DFT-r2SCAN predicts that Zr2Ta2C3Si (space group Imm2) has a volume of 13 Å³ per atom.
PBEsol+D3(BJ) gives AsSeBr (space group P63mc) a volume of 24 Å³ per atom.
AM05 predicts that AgHg2BTe4 (space group I-4, no. 82) has a volume of 29 Å³ per atom.
DFT-r2SCAN predicts that MgZn3S3Se (space group Amm2) (-3% biaxial strain in the (001) plane) has a volume of 21 Å³ per atom.
Measurements on unstrained GaAs (F-43m) find a volume of 22.59 Å³/atom (diffraction). DFT-PBEsol gives zinc-blende gallium monoarsenide (space group F-43m, no. 216) (+1.5% uniaxial strain along [001]) a volume of 23 Å³ per atom.
DFT-r2SCAN gives AgH3N3C3O3Cl (space group R3m, no. 160) a volume of 13 Å³ per atom.
DFT-r2SCAN gives MgNi3B (space group Pm-3m) a volume of 11 Å³ per atom.
r2SCAN+D4 predicts that AlInO2 (space group I4mm, no. 107) (-2% uniaxial strain along [110]) has a volume of 15 Å³ per atom.
DFT-HSE06 predicts that PbPtO4 (space group I41md, no. 109) has a volume of 12 Å³ per atom.
rSCAN predicts that GeSi3 (space group P-4m2, no. 115) (-0.75% biaxial strain in the (001) plane) has a volume of 21 Å³ per atom.
HSEsol predicts that CoPt4 (space group I4/m) has a volume of 14 Å³ per atom.
DFT-r2SCAN predicts that NiRu3 (space group C2/m, no. 12) has a volume of 13 Å³ per atom.
optB88-vdW gives Li2AgInCl6 (space group R3, no. 146) a volume of 22 Å³ per atom.
DFT-HSE06 predicts that ScZrNi2 (space group P4/mmm) has a volume of 16 Å³ per atom.
DFT (LDA) predicts that CaIn2Bi (space group C2/m, no. 12) has a volume of 26 Å³ per atom.
When unstrained InP (F-43m) is measured, the volume is 25.03 Å³/atom (diffraction). DFT (LDA) predicts that cubic indium monophosphide (space group F-43m, no. 216) (+2% biaxial strain in the (110) plane) has a volume of 26 Å³ per atom.
DFT-PBEsol predicts that RuGe2 (space group Pnnm, no. 58) has a volume of 16 Å³ per atom.
PET-OMAD-S (machine-learned potential) gives OsSbS (space group P21/c, no. 14) a volume of 18 Å³ per atom.
DFT-r2SCAN predicts that Ga2B2AsBi3 (space group C2, no. 5) has a volume of 24 Å³ per atom.
DFT-r2SCAN predicts that GaAl2PAs2 (space group P3m1, no. 156) has a volume of 22 Å³ per atom.
PET-OMat-S (machine-learned potential) predicts that Ti2Pt3 (space group I4/mmm, no. 139) has a volume of 16 Å³ per atom.
In experiments on SnO2 (P42/mnm), the volume is 11.91 Å³/atom (diffraction). DFT-HSE06 gives tin(IV) oxide (SnO2) (space group C2/m, no. 12) a volume of 13 Å³ per atom.
PET-OMat-S+D3(BJ) (machine-learned potential) predicts that K5CuSb2 (space group R-3m, no. 166) has a volume of 34 Å³ per atom.
DFT (LDA) predicts that RbO2Cl (space group Cmcm, no. 63) (+0.5% biaxial strain in the (001) plane) has a volume of 18 Å³ per atom.